{"compound": "roquesite (copper indium disulfide)", "system": "(1 0 1) face, top layer S, then In, from the bulk band edges", "method": "r2SCAN meta-GGA", "VBM depth below vacuum [eV]": 5.3, "experiment": "CuInS2 (I-42d): ionisation energy = 5.05 eV"}
{"compound": "CrPSe3 (0 0 1) surface", "space_group": "P21/m", "system": "top layer PSe, then 2 Se, from the bulk band edges", "method": "HSE06 hybrid DFT", "VBM depth below vacuum [eV]": 5.3}
{"compound": "BaSrCu2O4", "space_group": "Amm2", "system": "(100) surface, ending in SrCuO2 over BaCuO2, from the bulk band edges", "method": "HSE06 hybrid DFT", "VBM depth below vacuum [eV]": 4.7}
{"compound": "laurionite (lead chloride hydroxide)", "system": "(1 0 0) face, top layer PbH, then O, from the bulk band edges", "method": "HSE06 hybrid DFT", "VBM depth below vacuum [eV]": 6.0}
{"compound": "Ba2CaB6O12 (10-14) surface", "space_group": "R-3c", "system": "top layer O (out of BaO), then Ba (out of BaO) and B, from the bulk band edges", "method": "HSE06 hybrid DFT", "VBM depth below vacuum [eV]": 7.9}
{"compound": "La2CF2", "space_group": "P-3m1", "system": "(01-11) surface, ending in F over La, from the bulk band edges", "method": "r2SCAN meta-GGA", "VBM depth below vacuum [eV]": 3.1}
{"compound": "dibarium silicide (1 0 1) surface", "space_group": "Pnma", "system": "top layer BaSi, then Ba, from the bulk band edges", "method": "r2SCAN meta-GGA", "VBM depth below vacuum [eV]": 2.3}
{"compound": "BaSr2MgSi2O8 (11-20) surface", "space_group": "P-3m1", "system": "top layer 2 O, then BaSr2MgSi2O4, from the bulk band edges", "method": "HSE06 hybrid DFT", "VBM depth below vacuum [eV]": 7.2}
{"compound": "Cs5FeO4 (1 0 0) surface", "space_group": "P21/c", "system": "top layer Cs, then O and Cs, from the bulk band edges", "method": "HSE06 hybrid DFT", "remark": "The ionisation energy lies outside the usual range, so it may be wrong", "VBM depth below vacuum [eV]": 1.9}
{"compound": "La5Gd3O12 (0 1 0) surface", "space_group": "P1", "system": "top layer LaO2, then La2O2, from the bulk band edges", "method": "HSE06 hybrid DFT", "VBM depth below vacuum [eV]": 5.2}
{"compound": "Ba2RuH6", "space_group": "Fm-3m", "system": "(110) surface, ending in 2 H over Ba2RuH2, from the bulk band edges", "method": "r2SCAN meta-GGA", "VBM depth below vacuum [eV]": 3.8}
{"compound": "SrAg2SiSe4 (0 1 0) surface", "space_group": "I222", "system": "top layer 2 Se, then SrAg2Si, from the bulk band edges", "method": "HSE06 hybrid DFT", "VBM depth below vacuum [eV]": 4.9}
{"compound": "ramsdellite TiO2", "space_group": "Pnma", "system": "(001) surface, ending in O over O and Ti, from the bulk band edges", "method": "HSE06 hybrid DFT", "VBM depth below vacuum [eV]": 8.6, "experiment": "TiO2 (P42/mnm): ionisation energy = 7.36 eV (single crystal, (001) face, photoelectron spectroscopy)"}
{"compound": "CoSb2O4 (2 1 0) surface", "space_group": "P42/m", "system": "top layer 2 O (out of SbO2), then Sb (out of SbO2), Sb (out of SbO2), O, O (out of SbO2) and 2 Co, from the bulk band edges", "method": "r²SCAN+U", "VBM depth below vacuum [eV]": 6.3}
{"compound": "monoclinic tin difluoride (1 0 -1) surface", "system": "top layer F, then Sn, from the bulk band edges", "method": "r2SCAN meta-GGA", "VBM depth below vacuum [eV]": 5.5}
{"compound": "KNaPrNbO5 (1 0 1) surface", "space_group": "P4/nmm", "system": "top layer Na, then 2 O, from the bulk band edges", "method": "r2SCAN meta-GGA", "remark": "4f levels left out", "VBM depth below vacuum [eV]": 4.5}
{"compound": "InGaVF6 (11-20) surface", "space_group": "P312", "system": "top layer F, then F, F and InGaV, from the bulk band edges", "method": "HSE06 hybrid DFT", "VBM depth below vacuum [eV]": 5.3}
{"compound": "LaNiB3O7 (1 1 0) surface", "space_group": "Cmme", "system": "top layer half a layer of BO, then O, from the bulk band edges", "method": "r²SCAN+U", "VBM depth below vacuum [eV]": 7.4}
{"compound": "GaIrS", "space_group": "Pmn21", "system": "(010) surface, ending in S over Ir, from the bulk band edges", "method": "r2SCAN meta-GGA", "VBM depth below vacuum [eV]": 6.6}
{"compound": "Cu4NiSi2S7 (1 0 2) surface", "space_group": "P1", "system": "top layer 1.5 Cu (out of Cu4NiSi2), then 7 S, from the bulk band edges", "method": "r2SCAN meta-GGA", "VBM depth below vacuum [eV]": 5.4}
{"compound": "Sr2ZnHfS5 (0 1 0) surface", "space_group": "Cmc21", "system": "top layer half a layer of S, then Zn, S, Sr, Sr, S, S and Hf, from the bulk band edges", "method": "HSE06 hybrid DFT", "VBM depth below vacuum [eV]": 6.9}
{"compound": "Ga3AlO6", "space_group": "R-3", "system": "(10-11) surface, ending in AlO over O, from the bulk band edges", "method": "HSE06 hybrid DFT", "VBM depth below vacuum [eV]": 8.1}
{"compound": "C9H7AgBF4N7 (1 0 1) surface", "space_group": "P21/m", "system": "top layer 2 F, then F, B, 4 H and 4 C, from the bulk band edges", "method": "HSE06 hybrid DFT", "VBM depth below vacuum [eV]": 6.8}
{"compound": "Sr3Sn2O7 (1 0 0) surface", "space_group": "I4/mmm", "system": "top layer Sr3Sn2O7, then Sr3Sn2O7, from the bulk band edges", "method": "HSE06 hybrid DFT", "VBM depth below vacuum [eV]": 5.6}
{"compound": "Y2MgVO6", "space_group": "P21/c", "system": "(001) surface, ending in Y2O2 over 2 O, from the bulk band edges", "method": "HSE06 hybrid DFT", "VBM depth below vacuum [eV]": 4.4}
{"compound": "MgCd2ZnTe4 (1 1 0) surface", "space_group": "I-4", "system": "top layer Te, then MgCd, from the bulk band edges", "method": "r²SCAN+rVV10", "VBM depth below vacuum [eV]": 5.6}
{"compound": "fergusonite yttrium orthoniobate (0 1 0) surface", "system": "top layer 2 O, then Y, from the bulk band edges", "method": "HSE06 hybrid DFT", "VBM depth below vacuum [eV]": 8.4}
{"compound": "Ag2Cu2TeO6 (0 1 0) surface", "space_group": "C2/m", "system": "top layer AgCuO2, then TeO2, from the bulk band edges", "method": "r2SCAN meta-GGA", "VBM depth below vacuum [eV]": 5.5}
{"compound": "La2HfO5 (2 1 0) surface", "space_group": "Pnma", "system": "top layer 3 O, then 2 O, from the bulk band edges", "method": "HSE06 hybrid DFT", "VBM depth below vacuum [eV]": 6.8}
{"compound": "MgSn2F6", "space_group": "P21/c", "system": "(010) surface, ending in F over F and SnF, from the bulk band edges", "method": "r2SCAN meta-GGA", "VBM depth below vacuum [eV]": 7.1}
{"compound": "MgCuAs (1 0 0) surface", "space_group": "P4/nmm", "system": "top layer half a layer of MgCuAs, then MgCuAs, from the bulk band edges", "method": "r2SCAN meta-GGA", "VBM depth below vacuum [eV]": 3.9}
{"compound": "PbF4", "space_group": "I4/mmm", "system": "(001) surface, ending in F over PbF2, from the bulk band edges", "method": "r²SCAN+rVV10", "VBM depth below vacuum [eV]": 11.3}